Calculated properties

rhombohedral GeBi2Te4 (space group No. 160) | rVV10 (remark: doubtful: it includes the strain energy of another functional's geometry) | ΔH_f -0.17 eV per atom [experimental value: GeBi2Te4 (R-3m): formation enthalpy -114 kJ/mol]
ZrCl3 (space group P63/mcm), P substituting for Cl, 1 in 18 | r2SCAN+D3(BJ) | substitution energy E_sub 2.55 eV
tetragonal GaTlTe2 (space group No. 140) | PBEsol | atomic volume 29.5 Å3/atom [experimental value: volume 30.48 Å³/atom (diffraction)]
orthorhombic GaSBr (space group No. 59) | PBE+D3(BJ) | ΔH_f -0.79 eV per atom
Ge7C (space group P3m1), (11-20) surface, 5.7 Å film | PBEsol | average nearest-neighbour interatomic distance 2.270 Å | height difference between the highest and lowest nuclei in the film 4.782 Å | minimum nearest-neighbour distance 1.560 Å
orthorhombic CuAgAs2S2 (space group No. 31) | PET-OMAD-S (machine-learned potential) | atomic volume 20.7 Å3/atom
monoclinic Al4P3As (space group No. 6), neutral V_As defect (site 1 of 2), 32-atom cell, from the pure elements | MACE-MPA-0 (machine-learned potential) | E_f 3.29 eV
orthorhombic HgCdS2 (space group No. 31), (100) facet, 8.5 Å film | PBE | IP 5.91 eV
monoclinic SnNbSeS3 (space group No. 6) | PBE+D3(BJ) | S–neighbour distance averaged over the 3 closest atoms 2.547 Å | Se–neighbour distance averaged over the 3 closest atoms 2.676 Å
tetragonal Al2RhRu (space group No. 123) | PBE | K_0 199 GPa
tetragonal HfO2 (space group No. 137) | PBEsol | atomic volume 10.9 Å3/atom [experimental value: HfO2 (P21/c): volume 11.53 Å³/atom (diffraction)]
PbSnI6 (space group R3), sheet, 2 layers | r2SCAN+D3(BJ) | cleavage energy 0.19 J/m2
L10 PdNi, (110) facet, 9.4 Å film | PBEsol | N(E) within ~0.2 eV of E_F 1.660 states/eV per atom | spin polarization near E_F -70.73 % | largest on-site spin moment 0.896 Bohr magnetons
orthorhombic In3AlP2As2 (space group No. 42) | PBE | calculated band gap E_g 0.45 eV
rhombohedral Mn2SbPSe6 (space group No. 146) | PBEsol | N(E) within ~0.2 eV of E_F 0.339 states/eV per atom | spin polarization near E_F 99.00 % | largest on-site spin moment 4.064 Bohr magnetons
hexagonal MoCrN2 (space group No. 194) | PBE (remark: doubtful) | N(E) within ~0.4 eV of E_F 0.643 states/eV per atom
SnPtSe4 (space group P2/m), Bi substituting for Se (next to 1 Pt and 2 Sn), 1 in 16 | LDA | N(E) within ~0.4 eV of E_F 0.277 states/eV per atom
rhombohedral NiRuGe4 (space group No. 166), neutral V_Ru defect, 24-atom cell | PBEsol | N(E) within ~0.4 eV of E_F 0.475 states/eV per atom
trigonal Pt4S2Se3Te3 (space group No. 156) | TPSS (remark: doubtful: it includes the strain energy of another functional's geometry) | ΔH_f -0.27 eV per atom
tetragonal Al4GaP5 (space group No. 82), neutral V_Al defect, 30-atom cell | revPBE | net magnetic moment of the simulation cell (spin only) 2.999 Bohr magnetons | largest on-site spin moment 0.219 Bohr magnetons
triclinic Sc8P3I3 (space group No. 2), S_I defect (site 1 of 2), 1 in 6 | PBE | unit-cell parameter a 3.801 Å | b 6.839 Å | c 12.65 Å | mean dopant–neighbour distance over the 6 closest atoms 2.526 Å | relative change in mean atomic volume -3.315 %
hexagonal NbHfN2 (space group No. 187), (11-20) facet, 9.1 Å film | PET-OMat-S (machine-learned potential) | surface energy σ 2.08 J/m2
In2PBi (space group R3m), (11-20) surface, 6.6 Å film | PBEsol | electron affinity (EA) 4.49 eV
monoclinic ZnCdSe2 (space group No. 8), (010) facet, 8.3 Å film | HSE06 | calculated band gap E_g 2.77 eV [experimental value: bulk ZnCdSe2 (alloy, F-43m): band gap 2.1 eV (experimental value quoted from Adachi's 2009 compilation)]